With HSE06+D3, we obtain for CH<sub>4</sub>N<sub>2</sub>O (No. 18) (at 0.5 GPa) (remark: doubtful: it relaxed to a cell whose proportions differ from the given one's by over 8%) a volume of 8.0 Å^3/atom.
With DFT (PBEsol), we obtain for Ba<sub>2</sub>Sc<sub>2</sub>O<sub>5</sub> (No. 14) a volume of 21.5 Å^3/atom.
With DFT (PBEsol), we obtain for CePt (No. 63) (+1.2% uniaxial strain along [100]) a volume of 22.5 Å^3/atom. When unstrained CePt (Cmcm) is measured, the volume is 23.78 Å³/atom (diffraction).
Calculations on Sn<sub>3</sub>CuAu<sub>2</sub> (No. 167) with WC yield a volume of 21.5 Å^3/atom.
Calculations on BaSr<sub>3</sub>Pt<sub>4</sub>Te<sub>4</sub> (No. 12) (-0.5% uniaxial strain along [010]) with r2SCAN meta-GGA yield a volume of 27.2 Å^3/atom.
With HSE06+D3, we obtain for C<sub>14</sub>H<sub>12</sub>O<sub>8</sub>S<sub>4</sub> (No. 2) a volume of 11.5 Å^3/atom. As measured, C14H12O8S4 (P-1) has a volume of 11.43 Å³/atom (100 K, diffraction).
Calculations on Mg<sub>3</sub>CdO<sub>4</sub> (No. 166) with DFT (PBEsol) yield a volume of 10.3 Å^3/atom.
With r2SCAN+rVV10, we obtain for montroydite (HgO) (Pnma) (+1.5% uniaxial strain along [100]) a volume of 16.1 Å^3/atom. In experiments on unstrained HgO (Pnma), the volume is 16.07 Å³/atom (diffraction).